| Compound | Space group | Functional | Atomic volume [A^3/atom] | expt. |
|---|---|---|---|---|
| K3PbS3 | C2/m | r2SCAN+rVV10 | 31 | - |
| Rb2NaTi3F12 | P21/m | r2SCAN+U | 16 | - |
| BaRh3B2 | P6/mmm | r2SCAN | 14 | - |
| ThPt2Ge2 | P4/nmm | r2SCAN | 19 | - |
| ScZrFe2 | P4/mmm | r2SCAN | 17 | - |
| PdBi | P63/mmc | r2SCAN | 23 | volume 22.04 Å³/atom (diffraction) |
| Pr2Co12P7 | P-6 | r2SCAN | 12 | - |
| BaAmF5 | C2/c | r2SCAN | 16 | - |
| La2Ir2Au | Immm | r2SCAN | 23 | - |
| Hf3Ru4Sn | Pmmm | r2SCAN | 17 | - |
| Zr3Fe2Co | Cmmm | r2SCAN | 16 | - |
| C12H20O5 | C2 | r2SCAN+rVV10 | 8 | - |
| Hf3Nb3Ru10B4 | Amm2 | r2SCAN | 14 | - |
| YNi6Ge4 | P-6m2 | r2SCAN | 13 | - |
| W3O7F | Cmmm | r2SCAN+U | 12 | - |
| GaSnSbO6 | P-31c | r2SCAN | 11 | - |
| Ta14V | P42/mnm | r2SCAN | 18 | - |
| AgGa | Pnma | r2SCAN | 17 | AgGa (Pm-3m): volume 15.94 Å³/atom (diffraction) |
| C12H10CuIN4 | P-1 | r2SCAN+rVV10 | 11 | - |
| Sc2TiNi3 | Immm | r2SCAN | 15 | - |
| C21H19P | P1 | r2SCAN+rVV10 | 9 | volume 9.92 Å³/atom (200 K, diffraction) |
| Rh2CrIn | I4/mmm | r2SCAN | 15 | - |
| CaLa2ZrO6 | R-3 | r2SCAN | 15 | - |
| Zr8Co3Zn | C222 | r2SCAN | 19 | - |
| Hg3MnO2F6 | P-3m1 | r2SCAN+U+rVV10 | 16 | - |
| LaCu6P2 | P4/mmm | r2SCAN | 15 | - |
| Au2RuBr6 | C2/c | r2SCAN+rVV10 | 28 | - |
| TiWMoCr | F-43m | r2SCAN | 15 | - |
| HfNbGe2Sb2 | P4mm | r2SCAN | 20 | - |
| C2H7B7ClIP2 | P21/c | r2SCAN+rVV10 | 13 | volume 13.39 Å³/atom (150 K, diffraction) |
| NaSr3CoO6 | R-3c | r2SCAN+U | 13 | - |
| Sr4Cu3Mn2O4Se4 | C222 | r2SCAN | 17 | - |